DFT results

| Formula | Space group | System | Theory | Result | experiment |
|---|---|---|---|---|---|
| AlB2-type hafnium diboride | - | nickel substituting for hafnium, 1 of 8 replaced | r2SCAN | cell length a 3.127 Å; lattice parameter c 3.459 Å; ⟨d⟩ from the doped site to its 12 NNs 2.516 Å; volumetric strain based on volume per atom -1.296 % | - |
| LaPb | I41/amd, no. 141 | - | r2SCAN | cell length a 4.748 Å; lattice parameter c 11.47 Å; density 8.887 g cm⁻³; mean NN distance 3.358 Å; smallest interatomic separation 3.358 Å | - |
| Ti8C5 | R-3m, no. 166 | manganese substituting for titanium (3-fold site), 1 of 16 replaced | r2SCAN | cell length a 6.103 Å; lattice parameter c 14.82 Å; ⟨d⟩ from the doped site to its 3 NNs 2.065 Å; volumetric strain based on volume per atom -0.793 % | - |
| Ti4CoAl3 | Cm, no. 8 | - | r2SCAN | cell length a 10.54 Å; b lattice parameter 3.023 Å; lattice parameter c 9.085 Å; density 4.483 g cm⁻³; mean NN distance 2.610 Å; conventional unit-cell parameter β 122.0 degrees | - |
| NbAl5 | C2/c, no. 15 | - | r2SCAN | cell length a 8.665 Å; b lattice parameter 5.000 Å; lattice parameter c 9.315 Å | - |
| ScCuSe2 | P3m1, no. 156 | arsenic substituting for selenium (3-fold site), 1 of 18 replaced | r2SCAN | cell length a 3.917 Å; lattice parameter c 6.276 Å; ⟨d⟩ from the doped site to its 3 NNs 2.336 Å; volumetric strain based on volume per atom -0.290 % | - |
| CuCd2InSe4 | Cm, no. 8 | - | r2SCAN | cell length a 15.67 Å; b lattice parameter 4.220 Å; lattice parameter c 7.292 Å | - |
| NaMnSi2O6 clinopyroxene | - | - | HSE06 | cell length a 9.519 Å; b lattice parameter 8.613 Å; lattice parameter c 5.382 Å | a = 9.513, b = 8.621, c = 5.354 Å (295 K, on the paper's own axes) |
| NaTi5Se8 | C2/m, no. 12 | - | r2SCAN | cell length a 19.00 Å; b lattice parameter 3.597 Å; lattice parameter c 9.025 Å | - |
| InAlPSb | R3m, no. 160 | germanium substituting for indium (next to 4 Sb), 1 of 8 replaced | r2SCAN | cell length a 4.196 Å; lattice parameter c 42.33 Å; ⟨d⟩ from the doped site to its 4 NNs 2.671 Å; volumetric strain based on volume per atom -1.696 % | - |
| stannite copper zinc germanium selenide | I-42m, no. 121 | antimony substituting for selenium, 1 of 16 replaced | r2SCAN | cell length a 5.590 Å; lattice parameter c 11.30 Å; ⟨d⟩ from the doped site to its 4 NNs 2.542 Å; volumetric strain based on volume per atom 1.353 % | - |
| ZnSe | P42/mnm | - | HSE06 | cell length a 6.934 Å; lattice parameter c 4.048 Å; density 4.926 g cm⁻³; mean NN distance 2.443 Å; mean nearest-neighbour (NN) distance of zinc for a coordination number of 4 2.472 Å | ZnSe (cubic, F-43m): density = 5.266 g/cm³ (300 K) |
| SrNbIr | P4/nmm, no. 129 | zirconium substituting for niobium, 1 of 8 replaced | r2SCAN | cell length a 4.576 Å; lattice parameter c 7.335 Å; ⟨d⟩ from the doped site to its 4 NNs 2.650 Å; volumetric strain based on volume per atom 0.510 % | - |
| Y3Cu7Zn2 | C2/m, no. 12 | tantalum substituting for yttrium (16-fold site), 1 of 9 replaced | r2SCAN | cell length a 8.922 Å; b lattice parameter 5.152 Å; lattice parameter c 8.714 Å; ⟨d⟩ from the doped site to its 16 NNs 3.000 Å; volumetric strain based on volume per atom -1.836 % | - |
| MoIr2Co | Cmcm, no. 63 | rhodium substituting for cobalt, 1 of 8 replaced | r2SCAN | cell length a 5.413 Å; b lattice parameter 9.321 Å; lattice parameter c 4.291 Å; ⟨d⟩ from the doped site to its 12 NNs 2.691 Å; volumetric strain based on volume per atom 0.824 % | - |
| BeCN2 | I-4m2 | Ge substituting for C, 1 in 9 | r2SCAN | cell length a 2.991 Å; lattice parameter c 8.749 Å; ⟨d⟩ from the doped site to its 2 NNs 1.644 Å; volumetric strain based on volume per atom 3.544 % | - |